Crystal; Space group; Case; measured; Theory; Remark; Result
monoclinic Ca6SeTe5; C2/m; (010) face, film thickness 13.2 Å; -; HISS; -; electron affinity 2.56 eV
trigonal ZnS; P3m1; S-site C (site 8 of 8), 1 out of 24; -; r2SCAN+D3(BJ); doubtful: the moment doesn't fit the electron count, so bands are partly filled on this k-mesh; "net spin moment of the cell 1.75 μB; largest spin moment on one atom 0.728 μB"
monoclinic ordered Hf0.5Zr0.25Ti0.25Te2; C2/m; sheet, 2-layer stack; -; HSE03; -; work function 4.87 eV
Mg2LaNbN4; Pmn21; -; -; DFT (PBEsol); -; "lattice constant a 7.388 Å; lattice constant b 5.938 Å; lattice constant c 5.408 Å"
trigonal AlYSi2; P-3m1; (10-11) face, film thickness 16.9 Å; -; DFT (PBEsol); -; calculated band gap 0.00 eV
tetragonal InZnZr2; P4/mmm; (110) face, film thickness 8.6 Å; -; MS-PBEl; -; work function 3.67 eV
tetragonal InCuPt2; I4/mmm; (100) face, film thickness 4.0 Å; -; r2SCAN meta-GGA; -; surface energy 1.64 J/m2
Sr6SiSn2; P-62m; -; -; PET-MAD-S 1.6 (machine-learned potential); -; bulk modulus 30 GPa
monoclinic ordered Sc0.5Ga0.25Al0.25N; Pm; neutral vacancy on the N sublattice (next to 1 Al, 2 Ga and 1 Sc), 32-atom simulation cell, with respect to the elemental phases; -; SevenNet-l3i5 (machine-learned potential); -; defect formation energy 3.49 eV
Ba2HgAsSb; P21/m; -; -; MACE-MPA-0+D3(BJ) (machine-learned potential); -; volume 35.8 Å³/atom
tetragonal ordered Rb0.5Li0.5Cl; P4/nmm; -; -; DFT (PBEsol); -; energy of formation -1.94 eV/atom
beta-GaSe; -; Ga-site vanadium, 1 out of 16; -; rVV10; -; "net spin moment of the cell 2 μB; largest spin moment on one atom 1.749 μB"
monoclinic ordered Sn0.5Ge0.5TaO3; C2; -; -; mBEEF; doubtful: the cell and its end members may not have kept one structure; energy of mixing from SnTaO3 and GeTaO3 in the C2 structure -8.888 meV/atom
monoclinic SnGeS3; P2_1/c; sheet, 2-layer stack; -; r2SCAN+rVV10; -; cleavage energy 0.34 J/m2
tetragonal YGe2NbO8; I-4m2; Ge-site Al (site 1 of 2), 1 out of 8; -; TM; -; "net spin moment of the cell 0.964 μB; largest spin moment on one atom 0.042 μB"
monoclinic Zn2Pt3O8; C2/m; -; -; r2SCAN meta-GGA; -; volume 11.6 Å³/atom
monoclinic Y4GeBiTe2; P2/m; -; -; PET-MAD-S 1.6 (machine-learned potential); -; bulk modulus 53 GPa
stannite HgCu2GeS4; -; S-site Br, 1 out of 16; -; PET-MAD-S 1.6+D3(BJ) (machine-learned potential); -; substitution energy 0.62 eV
2H-InAs; -; In-site Hg, 1 out of 18; -; r2SCAN+SOC; doubtful: it includes the strain energy of another functional's geometry; substitution energy 1.41 eV
tetragonal AgLa5Mg4; P4/mmm; neutral Mg on the Ag site, simulation box of 40 atoms; -; HSE06 hybrid DFT; -; density of states within about 0.4 eV of the Fermi level 0.866 states/eV per atom
chalcopyrite GaCuS2; -; -; band gap = 2.43 eV (chalcopyrite, 300 K); DFT (PBEsol); doubtful: two programs disagree under PBEsol; "calculated widest gap near the Fermi level 0.848 eV; calculated gap between filled and empty levels 0.848 eV"
rhombohedral ZnRh2Ba; R3m; (11-20) face, film thickness 6.6 Å; -; HISS+SOC; -; density of states within about 0.2 eV of the Fermi level 0.366 states/eV per atom
wolframite InTaO4; P2/c; Zn substituting for In, 1 in 4; -; r2SCAN meta-GGA; -; "lattice constant a 4.801 Å; lattice constant b 5.796 Å; lattice constant c 5.138 Å; mean distance from the doped site to its 6 nearest neighbours 2.118 Å; change in volume per atom -1.483 %"
hexagonal Cu3Rh3Ir; P6_3/m; (0001) face, film thickness 8.6 Å; -; vdW-DF3-opt2; -; density of states within about 0.2 eV of the Fermi level 1.214 states/eV per atom
TiCo2P2; P-3m1; (11-20) surface, 7.2 Å film; -; DFT (PBEsol); -; surface energy 2.18 J/m2
monoclinic ZnCd2S2Te; Cm; -; -; r2SCAN meta-GGA; -; volume 26.1 Å³/atom
trigonal VLiRb2Br6; P-3m1; -; -; r2SCAN meta-GGA; -; "spin polarisation near the Fermi level 99.99 %; largest spin moment on one atom 1.955 μB"
rhombohedral Y2Fe17; R-3m; -; ordered moment = 1.88 μB (for Fe, 10 K, neutron powder diffraction); DFT (PBEsol); -; "density of states within about 0.4 eV of the Fermi level 1.325 states/eV per atom; spin polarisation near the Fermi level 2.64 %; largest spin moment on one atom 2.395 μB"
trigonal Ba3As2S8; P-3m1; -; -; DFT (PBEsol); doubtful; hole mass (harmonic mean over directions) 0.651 m_e
monoclinic ordered Hg0.4Zn0.6Se0.6Te0.4; Cm; (010) face, film thickness 6.3 Å; -; r2SCAN+D3(BJ)-ATM; -; ionization energy 5.56 eV
monoclinic Nb2Mg2O7; C2/m; (010) face, film thickness 13.1 Å; -; HSE06 hybrid DFT; -; ionization energy 8.12 eV
Ca2Pd3Sb2; C2/m; -; -; HSE06 hybrid DFT; -; calculated band gap 0.00 eV